Calculated properties

Cd2ZnS3 (C2), (100) face, 6.0 Å film
functional: revPBE
computed band gap: 2.08 eV

zincblende GaP, (110) face, 11.5 Å film
functional: HSE06@PBE
computed band gap: 1.75 eV
experiment: bulk GaP (zinc-blende, F-43m): band gap = 2.3 eV (indirect)

3C-SiC, (110) face, 12.3 Å film, hydrogen-capped
functional: HSE06@PBE
computed band gap: 2.75 eV
experiment: bulk SiC (β (cubic, diamond-type), F-43m): band gap = 2.2 eV

AuAlSe2 (Pmn2_1), 2D sheet, 4 layers
functional: PBE+D3
computed band gap: 0.41 eV

half-Heusler LiMgP (F-43m)
functional: HSE06@PBE
computed band gap: 2.21 eV
experiment: band gap = 2.43 eV (optical)

BiTaS2Se2 (Cm), 2D sheet, 2 layers
functional: LDA
computed band gap: 0.00 eV

GaAl4P3As2 (Imm2), (100) face, 5.9 Å film
functional: PBE0@PBE
computed band gap: 1.69 eV

TlYS2 (R-3m), (11-20) face, 7.9 Å film
functional: LDA
computed band gap: 1.77 eV

Al2ZnO4 spinel (Fd-3m)
functional: r2SCANh
computed band gap: 5.45 eV

η-AuSn4 (Ccce), (001) face, 6.7 Å film
functional: rev-vdW-DF2
computed band gap: 0.00 eV

TiH2, (111)-cut slab, about 8 Å thick, with Cl for the outermost H
functional: PBE
computed band gap: 0.00 eV

PbBr2 (P4_2/mnm), (100) face, 7.0 Å film
functional: PBEsol
computed band gap: 2.91 eV
experiment: bulk PbBr2 (Pnma): optical gap = 3.97 eV (8 K, polarized reflectance)